Formula; Symmetry; Case; Functional; Volume [Å³/atom]; observed
RhTi; P4/mmm; +1.2% equibiaxial strain in (001); PW91; 15.1; unstrained RhTi (P4/mmm): volume 14.95 Å³/atom (diffraction)
GaS; P-6m2; -; revPBE+D3; 22.0; GaS (P63/mmc): volume 21.57 Å³/atom (diffraction)
Ru2PbSrO6; I-42m; +2.4% equibiaxial strain in (100); PBE; 12.8; -
W3Hf3C5; Cm; -; r2SCAN; 12.2; -